1. Li7In2 (P-3m1): r2SCAN heat of formation -0.26 eV atom⁻¹
2. PbCd16Be7O24 (Pm): r²SCANh heat of formation -1.63 eV atom⁻¹
3. Ba2BeN2 (C2/m): r2SCAN heat of formation -0.84 eV atom⁻¹
4. W3MnB4 (Pmm2): r2SCAN heat of formation -0.40 eV atom⁻¹
5. Ta8N13 (Pm), no spin: r2SCAN heat of formation -1.24 eV atom⁻¹
6. Ba24AlV7O40 (I-4m2): r²SCAN+U heat of formation -2.97 eV atom⁻¹
7. Ca4Hg3Sb (Im-3m): r2SCAN heat of formation -0.75 eV atom⁻¹
8. Hf36CoSi17C18 (P-6m2), no spin: r2SCAN heat of formation -0.82 eV atom⁻¹
9. Rb3YV2O8 (P-3m1): r2SCAN heat of formation -2.80 eV atom⁻¹
10. CaBe2N2 (I4/mcm): r2SCAN heat of formation -1.27 eV atom⁻¹
11. Bi16Ti15WO56 (P-1): r2SCAN heat of formation -2.35 eV atom⁻¹
12. zinc blende GaSb (F-43m): HSEsol heat of formation -0.23 eV atom⁻¹; vs experiment: formation enthalpy = -41.9 kJ/mol
13. SrNi3 (P63/mmc): r2SCAN heat of formation -0.01 eV atom⁻¹
14. HfZr2 (P6/mmm): r2SCAN heat of formation -0.03 eV atom⁻¹
15. cubic Laves phase LuFe2: r2SCAN heat of formation -0.06 eV atom⁻¹
16. PaHfTc2 (Fm-3m): r²SCAN+rVV10 heat of formation -0.38 eV atom⁻¹
17. Sr8BeMn3Ge8O4S24 (I-4): r2SCAN heat of formation -1.47 eV atom⁻¹
18. Rb2NiO2 (I4/mmm): r²SCAN+rVV10 heat of formation -1.32 eV atom⁻¹
19. Sr3P2 (I-42d): r²SCAN+rVV10 heat of formation -1.27 eV atom⁻¹; vs experiment: Sr3P2 (phase not stated): formation enthalpy = -152 kcal/mol, or -1.32 eV/atom (298 K)
20. Ti11B24As (R-3m): r2SCAN heat of formation -0.89 eV atom⁻¹
21. PrCuAsO (P4/nmm): HSE06 heat of formation -1.73 eV atom⁻¹
22. K2GeTe5 (I4/mcm): r²SCAN+rVV10 heat of formation -0.58 eV atom⁻¹
23. CaZr4Se8 (R-3m): r2SCAN heat of formation -1.70 eV atom⁻¹
24. Cr3C (Pnma): r2SCAN heat of formation 0.11 eV atom⁻¹